| formula | symmetry | theory | volume per atom [Å^3/atom] | experimental value |
|---|---|---|---|---|
| Yb-211 (BaYb₂CuO₅) | - | r2SCANh | 13 | volume = 13.28 Å³/atom (diffraction) |
| YCu₂ | Imma, #74 | BLYP | 19 | volume = 18.07 Å³/atom (diffraction) |